When alpha-NiS (P63/mmc) (-2.25% biaxial strain in the (0001) plane) is calculated with rSCAN (remark: doubtful), the mean Fermi velocity is 3.570 10⁵ m/s.

When B5AlN4P2 (R3) (+1% biaxial strain in the (0001) plane, other dimensions held) is calculated with DFT (LDA), the mean electron mass is 0.80 m_e.

We ran AM05 on AgW3 (Fm-3m) (remark: doubtful) and found that its mean Fermi velocity is 2.415 10⁵ m/s.

When CuFeCl3I (P1) is calculated with DFT (r2SCAN) (remark: not the ground state), the largest spin moment on one atom is 3.757 μB.

We ran DFT (LDA) on Sr2CuWO6 (C2/m, No. 12) (remark: doubtful: the run may have ended in a false, metastable or unconverged electronic or spin state) and found that its density of states within about 0.2 eV of the Fermi level is 0.308 states/eV per atom and its largest spin moment on one atom is 0.000 μB. In the lab, Sr2CuWO6 (I4/m) shows an ordered moment of 0.57 μB (for Cu, at 3 K, by neutron diffraction, on a powder).

When Ba2TaGeO6 (P4/mmm) is calculated with MACE-MPA-0 (machine-learned potential) (remark: without LO-TO splitting), the top optical phonon is 631 cm-1.

We ran hybrid DFT (HSE06) on BaCo3Ni2 (P6/mmm, No. 191) (on the lattice of BaRh3Ni2) and found that its net moment is 1.13 μB/atom.

We ran DFT-PBEsol on ordered Hf0.5Ti0.5Au (C2/m, No. 12) (remark: doubtful: it relaxed to a cell whose proportions differ from the given one's by over 8%) and found that its calculated band gap is 0.00 eV.

We ran MS-B86bl on ordered GaTe0.5Se0.5 (P3m1, No. 156) and found that its mean electron mass is 0.14 m_e.

We ran rVV10 on C15H26O3S (P1, No. 1) (at 0.5 GPa) and found that its calculated smallest direct gap is 4.285 eV.

When NiAs-type PtSb is calculated with DFT (r2SCAN), the lattice constant a is 4.183 Å, the lattice constant c is 5.518 Å, the density is 12.59 g/cm³ and the mean distance to the nearest neighbour is 2.770 Å. Measurements on PtSb (P63/mmc) find a = 4.13, c = 5.483 Å (NiAs type).

We ran HISS on Sr2NiCuP2 (P-6m2, No. 187) and found that its density of states within about 0.2 eV of the Fermi level is 0.176 states/eV per atom, its shear modulus (Hill average) is 43.51 GPa, its Young's modulus (Hill average) is 110.1 GPa, its elastic constant C11 is 149.8 GPa, its elastic constant C12 is 71.54 GPa and its elastic constant C13 is 36.47 GPa.

We ran DFT (r2SCAN) on Co6SiGe3 (Cm) (-3.6% uniaxial strain along [001]) and found that its longest distance from Si to its first shell of neighbours is 2.491 Å and its mean transverse strain is 1.170 %.

When Mg3Ag2P2S (P4/mmm, No. 123) (at 8 GPa) is calculated with DFT-PBEsol, the volume is 16.2 Å³/atom.

When Si6CSn4Ge (P1) (at 4 GPa) is calculated with DFT (r2SCAN), the volume is 21.5 Å³/atom.

We ran PBE+U on Eu3Ir4Zn7 (Immm, No. 71) and found that its net moment is 1.52 μB/atom.

We ran DFT (r2SCAN) on W4BC (P2/c, No. 13) (+1.5% biaxial strain in the (100) plane) and found that its volume is 13.0 Å³/atom.

We ran DFT-PBEsol on Ti4Mo3 (Cm, No. 8) (at 10 GPa) and found that its volume is 14.9 Å³/atom.

When ordered SnCdSe0.5Te1.5 (I4/mmm, No. 139) is calculated with DFT-PBEsol, the volume is 27.8 Å³/atom.

When Ba2GeSe4 (P21/m) is calculated with hybrid DFT (HSE06), the calculated smallest direct gap is 2.482 eV.

We ran r2SCAN+rVV10 on ordered Sn0.4Ge0.6Se0.6Te0.4 (R-3m, No. 166) (remark: doubtful: it includes the strain energy of another functional's geometry) and found that its energy of formation is -0.22 eV/atom.

When chalcopyrite LiInTe2 is calculated with DFT (r2SCAN), the elastic constant C33 is 38.89 GPa, the elastic constant C44 is 17.16 GPa, the Poisson's ratio (Hill average) is 0.304, the longitudinal speed of sound in a polycrystal is 2.986 km/s, the transverse speed of sound in a polycrystal is 1.586 km/s and the elastic Debye temperature is 163.8 K.

We ran DFT (r2SCAN) on Zr2PdSi2 (Immm, No. 71) (at 3 GPa) and found that its longest distance from Pd to its first shell of neighbours is 2.423 Å and its change in volume is -1.784 %.

When TiMoNiAl5 (Pmm2, No. 25) is calculated with DFT-PBEsol, the reflectance at 589 nm is 47.52 %, the refractive index at 589 nm is 3.355, the extinction coefficient at 589 nm is 2.570, the refractive index at 193 nm is 1.409 and the extinction coefficient at 193 nm is 3.054.